DFT results

r²SCAN run on Nb2TiSiC4 (P3m1) finished: lowest zone-center optical phonon frequency (negative if imaginary) = 87.73 1/cm
MACE-MPA-0 (machine-learned potential) run on Nb4Mo3Pt (Pmmm), (001) biaxial strain, ε = +4.5% finished: lowest zone-center optical phonon frequency (negative if imaginary) = 68.06 1/cm
PBEsol run on TaMo7 (Im-3m) finished: lowest zone-center optical phonon frequency (negative if imaginary) = 148.0 1/cm, electron-phonon mass enhancement parameter λ = 0.315, 300 K electron mean free path = 16.29 nm
r²SCAN run on cobalt(II) metasilicate (Pmma) (remark: doubtful: it includes the strain energy of another functional's geometry) finished: formation energy per atom = -2.19 eV atom⁻¹
WC run on TiMoSi4 (C2/m) finished: calculated E_gap = 0.00 eV
r²SCAN run on cadmium germanium diphosphide (I-42d), using the CdGeAs2 cell parameters finished: calculated E_gap = 0.50 eV; vs experiment: unstrained CdGeP2 (I-42d): band gap = 1.8 eV
r²SCAN+D3(BJ) run on Y2O3 (P63/mmc) finished: formation energy per atom = -3.81 eV atom⁻¹; vs experiment: Y2O3 (Ia-3): formation enthalpy = -1900 kJ/mol (298 K)
TASK run on ZnO2 (Pa-3) finished: calculated Eg^dir = 3.622 eV
r²SCAN0 run on BeZnTe2 (R3m), (0001) biaxial strain, ε = -1.2% finished: calculated Eg^dir = 4.023 eV
PBEsol run on RuNiCu4 (P4/mmm) (remark: without LO-TO splitting) finished: highest Γ-point phonon frequency = 276 1/cm
PBEsol run on lithium fluoride (Fm-3m) finished: average volume per atom = 8.0 Å³/atom; vs experiment: volume = 8.17 Å³/atom (diffraction)
r²SCAN run on In4S4TeSe (Imm2), under +4.5% shear between [010] and [001] finished: nearest-neighbor distance averaged over all atoms = 2.511 Å, min. Se–1NN distance = 2.535 Å, distance from Se to its farthest first-shell neighbor = 2.535 Å
vdW-DF-cx run on PtSeTe (P-3m1), under uniaxial strain of -2.25% in the [1-100] direction, other dimensions fixed finished: calculated E_gap = 0.00 eV
AM05 run on NaGaTe2 (I-42d) finished: calculated E_gap = 1.45 eV
PBEsol run on Hf4Mo (R-3m) finished: average volume per atom = 20.0 Å³/atom
PBEsol run on Ru2IrZn6Pd3 (Cmmm) finished: average volume per atom = 13.4 Å³/atom